Computed values

With linear response in r²SCAN, we obtain for Y3RuAl3Si2 (P-62m) a dimensionless e-ph coupling constant of 0.21.
With r2SCAN meta-GGA, we obtain for orthorhombic Ca2 Li3 O6 Sb1 (Fddd, No. 70) a rigidity modulus of 40 GPa and a Young's modulus of 103 GPa.
Calculations on W3Al2Si4 (C2) with r²SCAN, from the Fermi surface yield an average plasma frequency ω<sub>p</sub> of 2.80 eV.
Calculations on a (001) slab of tetragonal zirconium aluminum germanide Zr<sub>4</sub>AlGe<sub>7</sub> (I-4m2, No. 119) with r2SCAN meta-GGA yield a surface energy σ of 1.30 J m-2.
With r2SCAN meta-GGA, we obtain for ThCr2Si2-type LaCo2Si2 (I4/mmm) a formation enthalpy of -0.65 eV per atom.
With r2SCAN meta-GGA, we obtain for trigonal magnesium manganese antimonide MgMn<sub>2</sub>Sb<sub>2</sub> (P-3m1, No. 164) a density of 5.21 g/cm^3, a formation energy ΔE<sub>cp</sub> relative to the most competing phases of 37 meV/atom and an E<sub>coh</sub> of 2.92 eV per atom.
Calculations on a (001) slab of tetragonal barium titanium oxide Ba<sub>4</sub>Ti<sub>3</sub>O<sub>10</sub> (I4/mmm, No. 139) with r2SCAN meta-GGA yield a surface energy σ of 0.39 J m-2.
Calculations on beta-Zr<sub>2</sub>N<sub>2</sub>S with r²SCANh (remark: without LO-TO splitting) yield a highest phonon wavenumber at q = 0 (without LO–TO splitting) of 663 cm-1.
Calculations on KSnSb (P63mc) with HSE06+D3 yield a theoretical band gap of 0.82 eV. In experiments on it, the band gap is 0.54 eV (powder, diffuse reflectance).
With HSE06 hybrid DFT, we obtain for orthorhombic lutetium titanium oxide Lu<sub>2</sub>TiO<sub>5</sub> (Cmcm, No. 63) a theoretical E<sub>g</sub>^dir of 4.87 eV and a theoretical electronic band gap E<sub>g</sub> with SOC included of 4.78 eV.
With r2SCAN meta-GGA, we obtain for rhombohedral titanium silicide Ti<sub>5</sub>Si (R32, No. 155) a formation enthalpy of -0.30 eV per atom.
With anisotropic Eliashberg theory in PBEsol, we obtain for tetragonal Ge1 Se1 Th1 (I4/mmm, No. 139) a T<sub>c</sub> obtained by solving the anisotropic Eliashberg equations of 1.4 K.
Calculations on monoclinic C2 Ho2 Te1 (C2/m, No. 12) with r2SCAN meta-GGA yield an average volume per atom of 19.5 Å³/atom.
With r2SCAN meta-GGA, we obtain for Zr2BS (P63/mmc) a total magnetic moment per atom of 0.00 Bohr magnetons per atom.
Calculations on NiAs-type TiS with r²SCAN+rVV10 yield a spin polarization of the current (negative for minority spin) of 0.00 %, an rms group velocity of electrons at the Fermi energy of 2.84 10⁵ m/s, a minimum plasma frequency over all directions of 3.11 eV, a resistivity × mean free path (ρλ) of 15.3 10⁻¹⁶ Ω m², a resistivity × electron MFP, best axis of 14.8 10⁻¹⁶ Ω m² and a resistivity times electron mean free path along the axis where the product is largest of 16.4 10⁻¹⁶ Ω m².
With HSE06 with spin-orbit coupling where it matters, we obtain for Ba2PrAlSe5 (Cmc21) (carriers: both) (remark: without spin-orbit coupling) an effective mass of electrons of 0.47 m₀.
With r2SCAN meta-GGA, we obtain for Bi4As2S3 (P-3m1) an electron-phonon coupling strength calculated with r2SCAN at a hole concentration of 0.05 per atom of 0.99, a r2SCAN logarithmically averaged phonon energy ħω_log at a doping of 0.05 holes per atom of 9.4 meV, an anisotropic T<sub>c</sub> at a doping of 0.05 holes per atom (r2SCAN) of 8.0 K and a r2SCAN superconducting transition temperature at a doping of 0.05 holes per atom of 7.3 K.
With r2SCAN meta-GGA, we obtain for the (21-30) surface of Sc2RuAl3 (P63/mmc) a workfunction of 3.79 eV.
With r²SCANh, we obtain for orthorhombic Ba1 Cl2 O6 (Fdd2, No. 43) (remark: without LO-TO splitting) a highest phonon wavenumber at q = 0 (without LO–TO splitting) of 1060 cm-1.
Calculations on tetragonal yttrium germanide Y<sub>3</sub>Ge<sub>2</sub> (P4/mbm, No. 127) with r2SCAN meta-GGA yield a median-to-maximum ratio of the plasma frequencies along the three principal axes of 1, a solar absorptance of a flat surface of 53 %, a daylight transmittance at a film thickness of 10 nm of 29 %, a plasmonic FOM (−Re ε/Im ε) at 633 nm of 0.00, a reflectivity R(λ = 633 nm) of 46 % and a ΔR between polarizations at 633 nm of 0 points.
Calculations on trigonal In1 S3 Sb2 (P-3m1, No. 164) with r²SCAN+rVV10 yield a density of 4.96 g/cm^3, a formation energy ΔE<sub>cp</sub> relative to the most competing phases of 70 meV/atom, an E<sub>coh</sub> of 3.31 eV per atom and a density of states at the Fermi level of 0.03 per eV per atom.
With Boltzmann equation in r²SCAN, we obtain for double perovskite Sr<sub>2</sub>YTaO<sub>6</sub> an off-diagonal fraction κ<sub>OD</sub>/κ<sub>L</sub> at 300 K (BTE, r2SCAN) of 15.94 %, a κ<sub>L</sub>,max/κ<sub>L</sub>,min at 300 K (r2SCAN, BTE) of 1.10, a smallest eigenvalue of the κ<sub>L</sub> tensor at 300 K (r2SCAN-BTE) of 3.00 W m⁻¹ K⁻¹, a mean ratio of phonon line width to phonon frequency at 300 K (DFT-BTE, r2SCAN) of 3.09 % and a Tr(κ<sub>L</sub>)/3 (r2SCAN, T = 300 K) of 3.1 W m⁻¹ K⁻¹.
With r2SCAN meta-GGA, we obtain for orthorhombic Sr-Ag-Ga compound Sr<sub>2</sub>Ag<sub>5</sub>Ga<sub>5</sub> (Pmmm, No. 47) a total magnetic moment per atom of 0.00 Bohr magnetons per atom.
Calculations on double perovskite Ba<sub>2</sub>NiWO<sub>6</sub> with HSE06 hybrid DFT yield a highest zone-centre vibrational wavenumber from HSE06, excluding the LO shift of 833 cm-1, a HSE06 I<sub>IR</sub> of the most intense line of 4943 km/mol per formula unit, a HSE06 total integrated infrared absorption intensity per unit volume of 79.45 km/mol per Å³, a HSE06 IR intensity ratio I<sub>max</sub>/ΣI of 47 % and a position of the strongest IR peak (HSE06) of 320 cm-1. Experimentally, it has a highest zone-centre phonon of 816 cm⁻¹ (powder, Raman).
With HSE06 with spin-orbit coupling, we obtain for Cd3BeS4 (Pmn21) a theoretical band gap of 2.74 eV.
With r2SCAN meta-GGA, we obtain for a (021) slab of orthorhombic magnesium uranium nitride Mg<sub>3</sub>UN<sub>4</sub> (Cmmm, No. 65) an ionization potential of 3.62 eV.
With DFT (PBEsol), we obtain for orthorhombic As1 C1 V3 (Cmcm, No. 63) an average volume per atom of 11.7 Å³/atom. In the lab, it shows a volume of 12.21 Å³/atom (diffraction).
With r2SCAN meta-GGA, we obtain for orthorhombic Fe-Ir compound Fe<sub>5</sub>Ir (Cmmm, No. 65) an average volume per atom of 12.4 Å³/atom.
With HSE06 hybrid DFT, we obtain for monoclinic Hf1 Na3 Nb1 O12 Si3 (Cc, No. 9) an ε<sub>inf</sub> of 2.92, a frequency of the lowest Γ-point optical mode of 37 cm-1 and a frequency of the highest optical mode at the Γ point (LO–TO splitting included) of 1149 cm-1.
With r²SCAN+rVV10, we obtain for the (001) surface of Sr3Al2O6 (I4/mmm) a surface energy σ of 0.86 J m-2.
Calculations on tetragonal silver beryllium tin selenide Ag<sub>2</sub>BeSnSe<sub>4</sub> (I-4, No. 82) with HSE06 hybrid DFT yield a highest zone-centre vibrational wavenumber from HSE06, excluding the LO shift of 465 cm-1, a HSE06 I<sub>IR</sub> of the most intense line of 898 km/mol per formula unit, a HSE06 total integrated infrared absorption intensity per unit volume of 9.83 km/mol per Å³, a HSE06 IR intensity ratio I<sub>max</sub>/ΣI of 47 % and a position of the strongest IR peak (HSE06) of 465 cm-1.
With r2SCAN meta-GGA, we obtain for rhombohedral niobium vanadium carbide NbV<sub>2</sub>C<sub>2</sub> (R-3m, No. 166) a K<sub>0</sub> of 243 GPa.